formula; space group; system; theory; remark; result; lab value
MgHg2Hf3Ti3Ag3; Cmm2; +1% uniaxial strain along [010]; hybrid DFT (HSE06); -; calculated band-gap energy 0.00 eV; -
TaSi3C4; Amm2, orthorhombic; -; GFN1-xTB (tight binding); -; bulk modulus B0 180 GPa; -
C14H18Ag2Cl4N2; C2/m; -; rVV10; doubtful; hole effective mass (harmonic mean over directions) 2.646 m_0; -
MnFe2Pd2Ni7; Pmm2, orthorhombic; -; MACE-MPA-0 (machine-learned potential); -; "modulus of rigidity (Hill average) 89.48 GPa; E_VRH 231.2 GPa; Poisson's ratio from the Hill-averaged bulk and shear moduli 0.292; longitudinal wave speed cL in a polycrystal 5.811 km s⁻¹; polycrystalline shear wave velocity 3.150 km s⁻¹; elastic Debye temperature θD 455.5 K"; -
In2B3AsSb4; R3m, rhombohedral; -; PET-OMat-S (machine-learned potential); without LO-TO splitting; highest optical phonon frequency at Γ 566 cm⁻¹; -
W2MnPtNi2; P4mm, tetragonal; (100) biaxial strain, ε = -1.6%; PET-OMat-S (machine-learned potential); -; mean atomic volume 13.1 Å³/atom; -
Ca4As2BrI; R-3m; -; DFT (r2SCAN); -; "elastic stiffness coefficient c13 18.29 GPa; elastic stiffness coefficient c33 53.12 GPa; elastic stiffness coefficient c44 18.21 GPa; Poisson's ratio from the Hill-averaged bulk and shear moduli 0.241; longitudinal wave speed cL in a polycrystal 4.182 km s⁻¹; polycrystalline shear wave velocity 2.442 km s⁻¹"; -
GeO2 (germanium dioxide); C2/m, monoclinic; uniaxially strained by +0.5% along [001]; rigid-ion Morse (force field); -; mean atomic volume 24.0 Å³/atom; unstrained GeO2 (P42/mnm): volume = 9.21 Å³/atom (diffraction)
FeCoNi2; I4/mmm, tetragonal; (001) biaxial strain, ε = -1.2%; EAM (force field); -; mean atomic volume 11.1 Å³/atom; -
Zr3HfCN3; P4/mmm, tetragonal; -; MS-PBEl; -; enthalpy of formation -1.54 eV atom⁻¹; -
VMn3Se6; R-3, rhombohedral; -; DFT (r2SCAN); -; "mean density of states in a window of roughly ±0.2 eV centred on EF 0.492 states/eV per atom; spin polarization ratio near the Fermi energy 99.98 %; largest on-site spin moment 4.128 μ_B"; -
Hf2Ir5Mn; Amm2, orthorhombic; -; DFT (PBEsol); -; mean atomic volume 15.1 Å³/atom; -
Fe7Au9; I4/mmm, tetragonal; -; DFT (PBEsol); not the ground state; enthalpy of formation 0.24 eV atom⁻¹; -
TiMo3; Fm-3m; -; MACE-MPA-0 (machine-learned potential); -; mean atomic volume 15.8 Å³/atom; -
Y3TaS7; Cmcm, orthorhombic; -; r2SCAN-L; doubtful; CBM effective mass 0.46 m_0; -
Y5Ti3N8; R-3m, rhombohedral; -; PBEsol+DMFT; -; "highest long-lived on-site d-electron moment in the paramagnetic (PM) phase 0.098 μ_B; largest instantaneous d-shell magnetic moment 1.361 μ_B; quasiparticle mass renormalization 1.122"; -